Formula  Symmetry  expt.  Functional  Remark  Atomic volume [Å³/atom]
PtSn4  Ccce  volume = 23.39 Å³/atom (diffraction)  PET-OMat-S (machine-learned potential)  -  25
magnesium antimonide (Mg₃Sb₂)  Pn3̄m  Mg3Sb2 (P-3m1): volume = 26.18 Å³/atom (diffraction)  PET-OMat-S (machine-learned potential)  -  30
CdSnO3  C2/m  -  GGA-PBE  -  15
Sc2AsPO8  I-4m2  -  optB88-vdW  -  11
NaLiHfWO₆  R3  -  GGA-PBE  -  12
rock-salt lithium bromide  -  volume = 20.81 Å³/atom (diffraction)  GGA-PBE  -  21
Ge₂Sc₂SeTe₄  Cm  -  GGA-PBEsol  -  27
La₃ScGe₃  P6̄m2  -  PET-OMAD-S (machine-learned potential)  doubtful: it relaxed to a cell whose proportions differ from the given one's by over 8%  27